Computed values

Q: What does PW91 give for the (11-20) surface of delta-tungsten mononitride (film 7.2 angstroms in thickness) (remark: doubtful: it includes the strain energy of another functional's geometry)?
A: The surface energy is 1.7 J/m2.

Q: What does MACE-MPA-0 (machine-learned potential) give for Sb substituting for S (next to 2 Cd and 2 Hg) in Cd2HgS3 (Cm) (1 in 15)?
A: The substitution energy is 1.4 eV.

As measured, Au (Fm-3m) has a volume of 16.96 Å³/atom (diffraction).
Q: What does GGA-PBE give for Au (Im-3m)?
A: The volume is 18 Å³/atom.

Task: estimate the rev-vdW-DF2 result for WPtPd (Imm2) (remark: doubtful: it includes the strain energy of another functional's geometry).
Answer: formation energy -0.2 eV/atom